Simulation summary

Calculations on Nb₂Mo₂C₃ (space group C2/m) with DFT (r2SCAN) yield a formation energy of -0.39 eV/atom.

With DFT (r2SCAN), we obtain for hcp zinc metal(101̄0) an E_vac − EF of 4.23 eV. As measured, Zn (hcp, P63/mmc) has a work function of 4.3 eV.

With DFT (r2SCAN), we obtain for Sr₄FeRh₂O₉(101̄0) (space group P321) an E_ads (CO, metal/metalloid ion site) of -0.40 eV.

Calculations on a neutral Mg vacancy in ordered Mg₀.₇₅Zn₀.₂₅Te (space group P4̄3m) with r2SCAN+rVV10 yield a change in net magnetic moment per vacancy of 0.00 Bohr magnetons.

Calculations on the (20-1) surface of Hf2CoGe2 (space group C2/m) (no spin) with DFT (r2SCAN) yield an E_vac − EF of 3.48 eV.

With r2SCAN+rVV10, we obtain for Y3AlO (space group Pm-3m) a formation energy of -1.51 eV/atom.

Calculations on KTaO3 (space group Pm-3m) with DD-r2SCANH with spin-orbit coupling yield a calculated bandgap of 4.11 eV. In experiments on KTaO3 (Pm-3m), the band gap is 3.6 eV (powder, diffuse reflectance absorption spectroscopy).

Calculations on Bi7CuV8O32 (space group P1) (no spin) with DFT (r2SCAN) yield a ρ_calc of 6.36 g/cm3 and an E_coh per atom of 5.12 eV/atom.

Calculations on Ba₈Sr₇Bi₈In₈ZrO₄₈(1̄11) (space group P1) with DFT (r2SCAN) yield a γ_surf of 1.05 J/m².

With DFT (r2SCAN), we obtain for pentanickel tetraphosphide (space group P6₃mc) a formation energy of -0.50 eV/atom.

With DFT (r2SCAN), we obtain for Cu₈In₇CrSe₈S₈(221̄) (space group C2) a γ_surf of 0.48 J/m².

With DFT (r2SCAN), we obtain for a dilute Li solute in Zr3C2 (space group R-3m) a Li solution enthalpy of 2.18 eV, an enthalpy of solution of Li at saturation of 2.18 eV and a misfit volume of Li of -1.5 Å³.

Calculations on AuHf12Sn3O32 (space group P1) with DFT (r2SCAN) yield a bulk elastic modulus of 187 GPa.

With r2SCAN+DMFT at 600 K with a fixed double counting, paramagnetic, we obtain for FePt₃Be₂ (space group P4/mmm) (double counting: fixed, kelvin: 600) a charge gap of the paramagnetic DMFT solution of 0.0 eV, a largest long-lived local moment along one axis in paramagnetic DMFT of 2.63 Bohr magnetons and a largest unscreened (instantaneous) local moment along one axis within DMFT of 2.83 Bohr magnetons.

With DFT (r2SCAN), we obtain for dinickel orthosilicate(100) (space group Fd3̄m) (remark: may be polar) a γ_surf of 2.19 J/m².

With DFT (r2SCAN), we obtain for a dilute Ru impurity in rock-salt zirconium(IV) carbide (space group Fm3̄m) a Ru solution enthalpy of 2.36 eV, an enthalpy of solution of Ru at saturation of 2.36 eV and a misfit volume of Ru of -6.8 Å³.

With r2SCAN+rVV10, we obtain for AgSb (space group Pmma) a volume per atom of 22.4 Å^3/atom.

With an optimally tuned hybrid, we obtain for CaAl₂P₂ (space group P6₃/mmc) a calculated bandgap of 0.98 eV.

With DFT (r2SCAN), we obtain for Ti₇GeV₁₆O₅₆ (space group R3̄) a net magnetic moment μ of 0.00 μ_B/atom.

Calculations on CaNi₃Al₂ (space group P6/mmm) with r2SCAN+rVV10 yield a bulk elastic modulus of 120 GPa.

Calculations on Zr2NiP (space group P21/m) with DFT (r2SCAN) yield a ρ_calc of 6.76 g/cm3, an energy relative to competing phases of -34 meV atom⁻¹, an E_coh per atom of 5.93 eV/atom and a density of states at the Fermi level of 0.59 per eV per atom.

Calculations on Ti₃AlN (space group Pm3̄m) with DFT (r2SCAN) yield a volume per atom of 13.9 Å^3/atom.

Calculations on Cd₂Pb₂As₃P(110) (space group C2) with r2SCAN+rVV10 yield a γ_surf of 0.57 J/m².

With DFT (r2SCAN), we obtain for delafossite AgScO₂ a formation energy of -2.51 eV/atom.

Calculations on RbBa₄Sb₃O(100) (space group I4/mcm) with r2SCAN+rVV10 yield an ionization potential (IP) of 2.47 eV.

Calculations on Ti5RhSb2 (space group I4/mcm) with r2SCAN+rVV10 yield a formation energy of -0.59 eV/atom.

Calculations on interstitial S in Ti₃MoC₃ (space group Cmcm) with DFT (r2SCAN) (remark: with one C atom pushed out of its site) yield an excess volume of the cell with one added S atom over the pristine cell of 14.6 Å³.

Calculations on cubic germanium(II) selenide with r2SCANh yield a net magnetic moment μ of 0.00 μ_B/atom.

Calculations on La₂IrCu₃ (space group Pmmn) with DFT (r2SCAN) yield a formation energy of -0.36 eV/atom.

With an optimally tuned hybrid (PBE-based, with a spin-orbit correction), we obtain for Ba4ZrO6 (space group R-3c) a calculated smallest vertical gap minus fundamental gap at the optimally tuned hybrid level of 0.00 eV.

With hybrid DFT (HSE06), we obtain for Hg2SnSiP4 (space group I-4) a calculated min. direct gap of 1.17 eV.

Calculations on interstitial Se in YAl₂N₃ (space group Cmc2₁) with the study of a defect (r2SCAN, against HSE06's band edges) yield an E_form (mid-gap Fermi level, growth conditions favoring the defect) of 6.21 eV and an interstitial formation energy at mid-gap (elemental reference) of 4.41 eV.